Crystal & Space group & System & Method & Remark & Result & experimental value \\
\hline
MgAl2Zr6N9 & R3m, rhombohedral & - & r²SCAN & - & transparency bandwidth above the lowest plasmon energy 0.32 eV; width of the photon-energy range with indefinite permittivity 0.28 eV; chroma √(a*² + b*²) 83; CIELAB lightness 87; red–green coordinate a* 1; yellowness (b*) 83 & - \\
HfPt15In2Sn2 & P4/mmm, tetragonal & - & r²SCAN & - & ρ_calc 18.31 g cm⁻³; decomposition energy ΔEd (compound minus competing phases) 0 meV per atom; E_coh 5.73 eV atom⁻¹; N(EF) 0.46 per eV per atom & - \\
BaAgScTe3 & Cmcm & temperature: 600, bands: hse06, carriers: electrons, doping: 19 & perturbation theory (r²SCAN) & - & ion-clamped dielectric constant passed to AMSET 9.1 & - \\
Cd7Ga3Sb3S7 & Pmm2 & - & r²SCAN & - & magnetic moment per atom 0.00 μB/atom & - \\
Ag2MgTe2 & Fdd2 & - & DD-r²SCANH with spin-orbit coupling & - & offset of the lowest direct gap above the band gap computed with DD-r²SCANH 0.00 eV & - \\
BiV3O9 & C2/m & (20-1) surface & r²SCAN+rVV10 & - & surface energy per unit area 0.48 J/m^2 & - \\
germanium monoselenide (GeSe) & C2/m, monoclinic & carriers: electrons & HSE06 with spin-orbit coupling where it matters, at 300 K & - & conduction-band DOS effective mass from HSE06 0.42 mₑ & - \\
Cu3Sn2Si3P6 & I-43m, cubic & - & GGA-PBEsol & - & ρ_calc 4.74 g cm⁻³; decomposition energy ΔEd (compound minus competing phases) 43 meV per atom & - \\
Sc6ZrN7 & R-3m, rhombohedral & - & r²SCAN & - & magnetic moment per atom 0.00 μB/atom & - \\
HfP2O6 & P21, monoclinic & - & r²SCAN & - & E_form -2.75 eV atom⁻¹ & - \\
orthorhombic CuGeO3 & Pmma & - & r²SCAN & - & shear modulus G 29 GPa; modulus of elasticity 72 GPa & - \\
GaAl(H2S)BrCl5·H2O & P21, monoclinic & - & the Bethe-Salpeter equation (on r²SCAN's bands) & - & Eb^BSE (lowest singlet exciton) 1.776 eV; exciton singlet–triplet splitting 343.9 meV; splitting between the lowest singlet and the first non-dark singlet 0.000 meV & - \\
CuIn3Se5 & P1 & - & DD-r²SCANH with spin-orbit coupling & - & theoretical Eg 1.19 eV & CuIn3Se5 (phase not stated): band gap = 1.23 eV \\
Ba5Pd6 & Cmmm, orthorhombic & - & r²SCAN & - & shear modulus G 15 GPa; modulus of elasticity 41 GPa & - \\
ScSbO3 & Pna21, orthorhombic & - & r²SCAN & - & ρ_calc 5.39 g cm⁻³; E_coh 5.54 eV atom⁻¹ & - \\
YScZr2N4 & R-3m & (01-15) surface & r²SCAN & - & work function Φ 2.37 eV & - \\
NaAsSe2 & Cc, monoclinic & - & HSE & - & theoretical minimum direct band gap 1.82 eV & NaAsSe2 (gamma, monoclinic Pc): band gap = 1.87 eV (powder, 300 K, diffuse reflectance) \\
defect chalcopyrite cobalt thiogallate & - & - & r²SCAN & - & bulk modulus K 51 GPa & - \\
CaCuPt2O6 & Cmmm & temperature: 300, mass of: Cu, mass: 195.0 & Boltzmann equation in r²SCAN, with Cu's mass set to 195 & - & mean fractional linewidth ⟨Γ/ω⟩ at T = 300 K from the phonon BTE (r2SCAN, one element assigned a different mass) 0.80 %; off-diagonal share of the phonon thermal conductivity at 300 K from r2SCAN Boltzmann transport with one atomic species assigned a different mass 1.00 %; r2SCAN BTE 4ph share of heat-carrying phonon scattering at T = 300 K with mass substitution on one element 6.0 %; phonon MFP at 50% κL accumulation at 300 K from the r2SCAN BTE with the atomic mass of one element modified 95.6 nm & - \\
calcium metagermanate (CaGeO3) & R-3, rhombohedral & (0001) surface & r²SCAN & - & surface energy per unit area 0.92 J/m^2 & - \\
KNbS2 & P21/m, monoclinic & - & r²SCAN+rVV10 & the magnetic order is undecided & largest atomic magnetic moment 0.14 μB; magnetization 0.00 T; abs((N_↑ − N_↓)/(N_↑ + N_↓)) at EF 0.00 %; energetic preference for ferromagnetism over the lowest-lying alternative ordering -3 meV per magnetic atom & - \\
Ga4SnO8 & C2/m, monoclinic & temperature: 300, mass of: Sn, mass: 47.9 & Boltzmann equation in the hybrid HSE06, with Sn's mass set to 47.9 & - & average κL at 300 K (HSE06 BTE, one element's mass modified) 13.16 W/(m K); lattice thermal conductivity along the most conductive direction at 300 K from the Boltzmann transport equation (HSE06, atomic mass of one element changed) 19.16 W/(m K); lattice thermal conductivity along the least conductive direction at 300 K (BTE, HSE06, atomic mass of one element changed) 8.82 W/(m K); κL,max/κL,min at 300 K (HSE06 phonon BTE, mass of one element altered) 2.17; HSE06-BTE mean phonon thermal conductivity κph at 300 K with no isotope disorder and the mass of one element substituted 13.27 W/(m K); average phonon linewidth-to-frequency ratio at 300 K from the HSE06 Boltzmann transport equation with the mass of one element altered 1.42 % & - \\
AgAl3As2Se2 & P-4m2 & - & evGW0 & - & theoretical Eg 2.56 eV & - \\
Nb2OF4 & Im-3m, cubic & - & r²SCAN, from the Fermi surface & - & direction-averaged plasma frequency 2.19 eV & - \\
Ru3RhSi4(211) surface & Im-3m, cubic & - & r²SCAN & - & work function Φ 4.80 eV & - \\
La9BiP6S2 & R-3, rhombohedral & - & r²SCAN & - & E_form -1.92 eV atom⁻¹ & - \\
In6MoO12 & R-3, rhombohedral & - & Boltzmann equation in r²SCAN & - & off-diagonal share of κ_lat at 300 K with the r2SCAN meta-GGA 8.00 %; ratio of maximum to minimum directional lattice thermal conductivity at 300 K from the Boltzmann transport equation with the r2SCAN functional 1.08; smallest principal value of the lattice thermal conductivity tensor at 300 K from the Boltzmann transport equation with r²SCAN 6.72 W/(m K); mean relative phonon linewidth at 300 K (r2SCAN) 2.3 %; average lattice thermal conductivity at 300 K from the Boltzmann transport equation with r2SCAN 7.09 W/(m K) & - \\
CsNb3Se3 & P21/m & (10-2) surface & r²SCAN & - & surface energy per unit area 0.18 J/m^2 & - \\
CaTiO2 & P-6m2, hexagonal & - & r²SCAN+U & - & theoretical minimum direct band gap 0.74 eV & - \\
Sc4SbTe3 & Pm-3m & - & r²SCAN & - & Ep,mid/Ep,max of the three principal plasma energies 1; solar absorptivity of a planar surface 57 %; daylight transmittance at a film thickness of 10 nm 55 %; −ε1/ε2 at 633 nm 0.00; reflectance (633 nm) 27 %; reflectivity difference ΔR between polarisations at λ = 633 nm 0 points & - \\
Ba2HfO4(001) surface & I4/mmm, tetragonal & - & r²SCAN & - & surface energy per unit area 0.59 J/m^2 & - \\
Ba2BiAlS5 & Pnma, orthorhombic & - & r²SCAN & - & ρ_calc 4.50 g cm⁻³; decomposition energy ΔEd (compound minus competing phases) -25 meV per atom; E_coh 4.41 eV atom⁻¹ & - \\